Calculated properties

When unstrained Ir (Fm-3m) is measured, the volume is 14.15 Å³/atom (diffraction).
Q: What does vdW-DF-cx give for fcc Ir in Fm-3m (+0.8% uniaxial strain along [110])?
A: The volume is 14 Å³ per atom.

Q: What does GGA-PBEsol give for Ga1 Sr1 in C2/m?
A: The volume is 33 Å³ per atom.

Q: What does GGA-PBEsol give for La2 Mg2 Pd1 in I4/mmm (-1.5% (001) biaxial strain)?
A: The volume is 26 Å³ per atom.

Q: What does r²SCAN+D4 give for As6 In7 P1 in R3m?
A: The volume is 28 Å³ per atom.

Task: estimate the r²SCAN result for ordered ScAl0.25In0.75O3 in P-1.
Answer: volume 11 Å³ per atom

Task: estimate the SevenNet-l3i5+D3(BJ) (machine-learned potential) result for La3 N1 O1 S2 in C2/m.
Answer: volume 22 Å³ per atom

Q: What does r²SCAN give for Be1 Cd2 S2 Se2 Zn1 in Pm?
A: The volume is 22 Å³ per atom.

Q: What does PET-OMat-S (machine-learned potential) give for Al1 Ir1 Nb1 Ti1 in F-43m (remark: not the ground state)?
A: The volume is 16 Å³ per atom.